{"compound": "As24 Cl1 In32 P8", "space_group": "Imm2", "system": "no spin", "method": "r2SCAN+rVV10", "crystallographic density Dx [g/cm3]": 5.37, "E_coh [eV/atom]": 3.22, "D(EF) [per eV per atom]": 0.161}
{"compound": "Co7 Mn1 O48 Sr16 Te8", "space_group": "P-1", "method": "r2SCAN+U", "crystallographic density Dx [g/cm3]": 5.99, "E_hull (compound itself excluded from the hull) [meV per atom]": 0}
{"compound": "Bi1 Hf1(010)", "space_group": "Cmcm", "method": "DFT-r2SCAN", "surface energy σ [J/m^2]": 0.62}
{"compound": "Ba1 Ga1 La1 O4(101)", "space_group": "P212121", "method": "DFT-r2SCAN", "surface energy σ [J/m^2]": 1.09}
{"compound": "Na2MgSn", "space_group": "P63/mmc", "method": "optB86b-vdW", "mean atomic volume [Å³ per atom]": 27.5, "experiment": "volume = 27.85 Å³/atom (293 K, diffraction)"}
{"compound": "Ba3 Bi4 In4", "space_group": "C2/m", "method": "r2SCANh", "crystallographic density Dx [g/cm3]": 6.63, "E_hull (compound itself excluded from the hull) [meV per atom]": 36}
{"compound": "Hf1 Te4", "space_group": "P4/mcc", "method": "r2SCAN+rVV10", "net spin moment [μB per atom]": 0.00}
{"compound": "Fe3 Li4 Mn3 Nb2 O16", "space_group": "P1", "method": "DFT-r2SCAN", "net spin moment [μB per atom]": 0.04}
{"compound": "CoSn3", "space_group": "Cmce", "method": "r2SCAN+rVV10", "maximum atomic magnetic moment μ_max [Bohr magnetons]": 0.88, "net magnetization [T]": 0.00, "absolute value of the spin polarization at EF [%]": 0.00, "magnetic energy difference ΔE = E_other − EFM (lowest-energy other order) [meV per magnetic atom]": -16}
{"compound": "tetragonal LaVO4", "space_group": "I41/amd", "system": "(100) surface", "method": "G₀W₀@r2SCAN, with the vacuum from r2SCAN", "quasiparticle ionisation energy (IE) from G_0W_0 [eV]": 8.62, "E_vac − E_CBM (G_0W_0) [eV]": 3.40}
{"compound": "P1 Sb1 Zr2", "space_group": "P63/mmc", "method": "DFT-r2SCAN", "bulk modulus K [GPa]": 121}
{"compound": "Pt11 S24 Si1", "space_group": "R-3", "method": "DFT-HSE06", "calculated band gap Eg [eV]": 1.11}
{"compound": "Co2Si", "space_group": "Pnma", "system": "(210) surface, slab: large", "method": "DFT-r2SCAN", "ΔE_O* (r2SCAN) [eV]": -0.758}
{"compound": "UMoC2", "space_group": "Pnma", "system": "(112) surface", "method": "DFT-PBEsol", "surface energy σ [J/m^2]": 2.65}
{"compound": "CeAu4Zn2", "space_group": "I4/mmm", "system": "(110) surface", "method": "DFT-r2SCAN", "ΔE_ads of undissociated H2O at the r²SCAN level [eV]": -0.92}
{"compound": "Bi17 Mo1 O36 Y6", "space_group": "P1", "method": "DFT-r2SCAN", "remark": "the magnetic order is undecided", "net spin moment [μB per atom]": 0.05}